First-principles data

PET-OMat-S (machine-learned potential) predicts that IrPdNiSi6 (#44) has a shear modulus (Hill average) of 22.92 GPa, a Young's modulus (Hill average) of 65.41 GPa, a Poisson's ratio (Hill average) of 0.427, a longitudinal speed of sound in a polycrystal of 5.259 km/s, a transverse speed of sound in a polycrystal of 1.879 km/s and an elastic Debye temperature of 258.0 K.
r2SCAN meta-GGA predicts that TiNbO4 (P21) (remark: doubtful: it includes the strain energy of another functional's geometry) has an energy of formation of -3.0 eV/atom.
GW (G0W0 from PBE) predicts that LaScO3 (P3m1) has a calculated band gap of 5.3 eV. In experiments on LaScO3 (Pnma), the band gap is 6.0 eV (onset of optical conductivity).
DFT (PBEsol) gives Sr2Hf2O5Te (I422) a hole mass (harmonic mean over directions) of 0.346 m_e.
revTPSS predicts that Sn3Ge5C2 (Imm2) (+3% biaxial strain in the (001) plane) has a calculated band gap of 0.0 eV.
DFT (PBE) gives Ti7NbC4 (R3m) (-1.2% biaxial strain in the (10-10) plane) a lattice constant c of 14.77 Å, a density of 4.947 g/cm³, a mean distance to the nearest neighbour of 2.100 Å, a shortest distance from Ti to its first shell of neighbours of 2.087 Å, a longest distance from Ti to its first shell of neighbours of 2.118 Å and a strain normal to the (10-10) plane of 0.969 %.
BLYP gives Ru2Ir2Co (R3m) (+4.5% uniaxial strain along [0001], other dimensions held) a net moment of 0.3 μB/atom.
PBE+D3(BJ) gives W3MoS8 (#187) (-1.2% axial strain in the [0001] direction) a calculated smallest direct gap of 1.482 eV. As measured, Mo0.25W0.75S2 (alloy, P63/mmc) has a band gap of 2.27 eV (1 layer, 300 K, scanning tunnelling spectroscopy).
DFT (PBEsol) gives Ag3AsSe3 (#161) a hole mass (harmonic mean over directions) of 0.344 m_e.
SCAN predicts that TiNb2MoN4 (P-3m1) (-1.5% biaxial strain in the (0001) plane) has a calculated band gap of 0.0 eV.
DFT-LDA predicts that a sheet of RuNiCl6 (biaxially strained in plane by -1%) has an energy relative to the unstrained cell of 1.474 meV/atom and a mean in-plane stress, positive in tension of -0.656 N/m.
r2SCAN meta-GGA predicts that LiPdGa2 (Fm-3m) (at 5 GPa) has a lowest optical phonon at the zone centre (negative if imaginary) of 162.7 cm⁻¹.
HSE06@PBE gives rocksalt MgSe a calculated band gap of 2.7 eV. Experiment gives MgSe (zinc blende, F-43m) a band gap of 4.05 eV (300 K).
r2SCAN meta-GGA gives CdSnSiGeO7 (P1) (+2.4% uniaxial strain along [010]) (remark: doubtful) a hole mass (harmonic mean over directions) of 2.575 m_e.
optB88-vdW gives WMoS4 (#187) an elastic constant C33 of 52.71 GPa, an elastic constant C44 of 13.79 GPa and a Poisson's ratio (Hill average) of 0.233.
DFT-LDA predicts that ZnCdSnO3 (#99) (remark: doubtful: it includes the strain energy of another functional's geometry) has an energy of formation of -1.1 eV/atom.